DFT results

Formula, Symmetry, Method, a-axis length [Å], measured
PrPt2, Fd-3m, RPBE, 7.892, a = 7.709 Å (diffraction)